Simulation summary

* double perovskite Cs₂AgInF₆: HSEsol V/N 18.2 A^3/atom
* C2 Ti1 U2 in #13: r²SCAN V/N 13.9 A^3/atom
* Ca1 Ga1 Nb6 in #63: r²SCAN V/N 20.2 A^3/atom
* Ag1 Mo1 O5 P1 in #15: r2SCAN+U V/N 12.3 A^3/atom
* Ga2 N1 Ti2 in #8: r²SCAN V/N 13.5 A^3/atom
* N4 Tb1 Ti1 V1 in #2: r²SCAN V/N 13.7 A^3/atom
* rubidium metaphosphate (RbPO₃) in #160: r²SCAN V/N 18.5 A^3/atom [experiment: RbPO3 (P21/c): volume 16.50 Å³/atom (diffraction)]
* Ta2VN5 in Pnma: r²SCAN V/N 11.1 A^3/atom